Computed values

## (100)-oriented Au3Cu7 surface [C2/m, No. 12], 6.6 Å film
r2SCAN+SOC results
remark: doubtful: it includes the strain energy of another functional's geometry
E_surf: 1.5 J/m2

## CrVO4-type PVO4 [Cmcm], Si substituting for P, 1 in 6
AM05 results
remark: not the ground state
M_tot per cell: 11 μB
largest local spin magnetic moment μ_spin: 1.836 μB

## Hf2PtS2Se4 [Cm, No. 8]
r2SCAN+D3(BJ) results
cell parameter a: 13.80 Å
unit cell dimension b: 3.677 Å
lattice constant c: 8.618 Å
density: 7.412 g/cm^3
mean distance to the closest neighbouring atom: 2.513 Å
β (conventional cell): 107.3 degrees

## (110)-oriented RuPtNi2Al4 surface [P4mm, No. 99], 6.4 Å film
DFT-HSE06 results
mean density of states in a window of roughly ±0.2 eV centred on EF: 0.308 states/eV per atom

## beta-aluminum titanate, substitutional Pd on the Al site, 12.5% Pd
RS-DDH results
calculated largest eigenvalue gap in the neighborhood of the Fermi level: 3.624 eV
calculated gap between the highest occupied and lowest unoccupied levels: 3.624 eV
M_tot per cell: 1 μB
largest local spin magnetic moment μ_spin: 0.637 μB

## fluorite-type PtSn2, substitutional vanadium on the Pt site, 1 in 8
DFT-PBEsol results
mean density of states in a window of roughly ±0.4 eV centred on EF: 0.392 states/eV per atom
spin polarization near the Fermi level: 9.43 %
M_tot per cell: 2.16 μB
largest local spin magnetic moment μ_spin: 1.644 μB

## HfTa3C4 [Cmmm, No. 65], neutral C vacancy defect (next to 1 Hf and 5 Ta), 32-atom cell
optB88-vdW results
mean density of states in a window of roughly ±0.4 eV centred on EF: 0.281 states/eV per atom

## zircon lutetium orthovanadate, substitutional In on the Lu site, 1 in 6
DD-r2SCANH results
calculated largest eigenvalue gap in the neighborhood of the Fermi level: 5.487 eV
calculated gap between the highest occupied and lowest unoccupied levels: 5.487 eV
observed: undoped LuVO4 (I41/amd): band gap = 3.79 eV (normal-incidence reflectance maximum)

## InTeS [Cmcm], (010) surface, 13.8 Å film
DFT-r2SCAN results
mean density of states in a window of roughly ±0.2 eV centred on EF: 0.658 states/eV per atom

## Ti2IrCo2PtAl2 [P-4m2], neutral Ti-on-Al antisite, 32-atom cell
DFT-PBEsol results
mean outward NN displacement Δr around the defect: -0.023 Å
maximum atomic displacement in the host lattice: 0.043 Å

## (11-20)-oriented Li3SmBi2 surface [P-3m1, No. 164], 4.7 Å film
SevenNet-0 (machine-learned potential) results
E_surf: 0.5 J/m2

## Ca2Ir3O8 [R-3m, No. 166], substitutional Na on the Ca site, 1 in 4
DFT-r2SCAN results
substitution energy E_sub: 3.6 eV

## BaSrZrTaO6 [F-43m, No. 216]
MACE-MPA-0 (machine-learned potential) results
remark: doubtful: the cell and its end members may not have kept one structure
mixing energy relative to Ba2ZrTaO6 and Sr2ZrTaO6 in the Fm-3m structure: 3.451 meV per atom

## Co2FeSi [Fm-3m], Al substituting for Co, 1 in 16
OFR2 results
mean density of states in a window of roughly ±0.4 eV centred on EF: 0.831 states/eV per atom
spin polarization near the Fermi level: -61.66 %
M_tot per cell: 42.2 μB
largest local spin magnetic moment μ_spin: 2.860 μB

## RbLiGeF6 [P312, No. 149]
r2SCAN+D3(BJ) results
electron effective mass m*: 0.66 m0

## CuZn15 [P-6m2, No. 187], substitutional Sn on the Zn site (site 1 of 5), 1 in 45
r2SCAN+rVV10 results
mean density of states in a window of roughly ±0.4 eV centred on EF: 0.196 states/eV per atom